Task: estimate the EAM (force field) result for B2 TiFe.
Answer: mean atomic volume 14 Å³ per atom
Experimentally, TiFe (Pm-3m) has a volume of 13.18 Å³/atom (diffraction).